{"compound": "MgO", "space_group": "Fm-3m", "method": "PBE+D3", "bulk modulus [GPa]": 159, "measured": "bulk modulus = 160 GPa (NaCl-type cubic, powder, 300 K, synchrotron XRD in diamond-anvil cell)"}
{"compound": "EuF2", "space_group": "Fm-3m", "method": "HSEsol", "remark": "of the electrons alone, at long wavelengths", "refractive index": 1.58, "birefringence": 0.000, "measured": "refractive index = 1.555 (fluorite)"}
{"compound": "Y3Sc2Al3O12", "space_group": "Ia-3d", "system": "on the r2SCAN structure", "method": "r2SCAN0", "calculated least direct gap [eV]": 7.23, "measured": "band gap = 6.0 eV (garnet, 298 K)"}
{"compound": "Lu", "space_group": "P63/mmc", "method": "HSEsol", "volume [Å³ per atom]": 29, "measured": "volume = 29.69 Å³/atom (diffraction)"}
{"compound": "zinc-blende aluminum arsenide", "space_group": "F-43m, No. 216", "system": "using the r²SCAN-relaxed structure", "method": "HISS", "calculated band gap [eV]": 2.4, "measured": "band gap = 2.17 eV (300 K, indirect)"}
{"compound": "orthorhombic NiLa", "space_group": "Cmcm, No. 63", "method": "r2SCAN+D4", "volume [Å³ per atom]": 22}
{"compound": "α-IrV", "method": "MS2", "volume [Å³ per atom]": 13, "measured": "volume = 13.67 Å³/atom (diffraction)"}
{"compound": "L21 VRu2Ge", "method": "RPBE", "spin moment of V [μB]": 1.00}
{"compound": "tetragonal SnTiRh2", "space_group": "I4/mmm, No. 139", "method": "rVV10", "lattice constant a [Å]": 4.172, "lattice constant c [Å]": 7.439}
{"compound": "cubic RhGd", "space_group": "Pm-3m, No. 221", "method": "HSE06+D3", "spin moment of Gd [μB]": 7.10, "spin moment of Rh [μB]": 0.41}
{"compound": "Ag3PO4", "space_group": "P-43n", "method": "PBE0", "lattice constant a [Å]": 6.061, "measured": "a = 6.01 Å (H2_1, diffraction)"}
{"compound": "Pd2In3", "space_group": "P-3m1", "method": "r2SCAN+D3", "lattice constant a [Å]": 4.534, "lattice constant c [Å]": 5.511, "measured": "a = 4.535, c = 5.512 Å (D5_13)"}
{"compound": "pyrite-type manganese ditelluride", "method": "RPBE", "formation energy [eV per atom]": -0.2, "measured": "formation enthalpy = -30 kcal/mol (298 K)"}
{"compound": "CeVO4", "space_group": "I41/amd", "method": "r2SCAN0", "spin moment of Ce [μB]": 0.95}
{"compound": "tarapacaite (potassium chromate)", "method": "r2SCAN+D4", "remark": "the highest polar mode's", "TO phonon at Γ [cm⁻¹]": 980}
{"compound": "CsCl-type GaNi", "method": "DFT (r2SCAN)", "formation energy [eV per atom]": -0.4, "measured": "formation enthalpy = -89.7 kJ/mol (give or take 0.02, by high-temperature direct synthesis calorimetry)"}
{"compound": "β-NaFeO2-type lithium thioindate", "method": "r2SCAN0", "calculated least direct gap [eV]": 4.36, "measured": "band gap = 3.6 eV"}
{"compound": "titanium tin carbide MAX phase", "method": "vdW-DF3-opt2", "bulk modulus [GPa]": 143, "measured": "bulk modulus = 152 GPa (MAX phase)"}
{"compound": "ICl", "space_group": "P21/c", "method": "BEEF-vdW", "lattice constant a [Å]": 12.659, "lattice constant b [Å]": 4.822, "lattice constant c [Å]": 12.025, "cell angle β [degrees]": 114.45}
{"compound": "γ-copper(I) iodide", "space_group": "F-43m, No. 216", "method": "B3LYP", "TO phonon at Γ [cm⁻¹]": 103, "measured": "zone-centre TO phonon = 16.5 meV"}
{"compound": "triclinic CuWO4", "space_group": "P-1", "method": "DFT (r2SCAN)", "cohesive energy [eV per atom]": 5.65}
{"compound": "monoclinic SnBaS2", "space_group": "P21/c, No. 14", "method": "optB86b-vdW", "lattice constant a [Å]": 6.099, "lattice constant b [Å]": 12.125, "lattice constant c [Å]": 6.246, "cell angle β [degrees]": 96.89, "measured": "a = 6.092, b = 12.162, c = 6.246 Å (monoclinic, P21/c setting, powder XRD, on the paper's own axes)"}
{"compound": "cesium silver antimony chloride double perovskite", "method": "r2SCAN+D3", "lattice constant a [Å]": 10.642, "measured": "a = 10.713 Å (powder X-ray diffraction)"}
{"compound": "beta-gallium(II) sulfide", "space_group": "P63/mmc, No. 194", "system": "structure from r2SCAN with the rVV10 vdW correction", "method": "hybrid DFT (HSE06)", "calculated band gap [eV]": 2.3, "measured": "band gap = 2.5 eV"}